With DFT-PBEsol, we obtain for Cu2SiSeS3 (space group P1) a density of states N(E) averaged over approximately EF ± 0.2 eV of 0.766 states/eV per atom.
Calculations on Tl2MoO2S2 (space group C2/c) (on the lattice of K2MoO2S2) with DFT-HSE06 yield a calculated direct band gap of 2.818 eV.
With DFT-PBEsol, we obtain for Li4BaAs2 (space group R-3m) a bulk modulus B of 38 GPa.
With DFT (LDA), we obtain for Bi4O4TeS (space group Cmmm) a formation energy of -1.2 eV per atom.
With DFT-HSE06, we obtain for InScO2 (space group R-3m) a density of states N(E) averaged over approximately EF ± 0.2 eV of 0.175 states/eV per atom and an average electron speed at the Fermi level of 3.783 10⁵ m/s.
With DFT-r2SCAN, we obtain for PbLaAuSeTe2 (space group Cmcm) a ρ of 8.095 g/cm³, a mean nearest-neighbour (NN) spacing of 2.878 Å, an a of 4.388 Å, a unit cell dimension b of 14.81 Å, a lattice parameter c of 11.08 Å and an Au-site bond length averaged over the 4 nearest neighbours of 2.747 Å.
Calculations on SrNiGeN (space group P4/nmm) with r2SCAN+rVV10 yield a mean atomic volume of 16 Å³/atom.
With DFT-HSE06, we obtain for Sr2SnS4 (space group P2_1/m) a calculated band gap of 3.2 eV.
Calculations on LiZnSn (space group F-43m) with PET-OMAD-S (machine-learned potential) yield a mean atomic volume of 19 Å³/atom.
Calculations on In3Se2S2 (space group C2/m) with r2SCAN+D3(BJ) yield a mean atomic volume of 23 Å³/atom.
With DFT-HSE06, we obtain for AgSn5 (space group Cmmm) (remark: doubtful: it relaxed to a cell whose proportions differ from the given one's by over 8%) a mean atomic volume of 26 Å³/atom.
Calculations on zircon-type BVO with DFT-r2SCAN yield a lowest zone-center optical phonon frequency (negative if imaginary) of 68.21 1/cm, an orientation-averaged phonon thermal conductivity at 300 K of 2.242 W/(m K), a phonon thermal conductivity perpendicular to the c-axis at 300 K of 1.923 W/(m K), a κL along the c axis at 300 K of 2.880 W/(m K) and an orientation-averaged phonon thermal conductivity at 300 K for isotopically pure material of 2.243 W/(m K). When BiVO4 (C2/c) is measured, the thermal conductivity is 1.74 W/(m K) (polycrystal, 96% dense, 295 K, laser flash diffusivity with DSC heat capacity).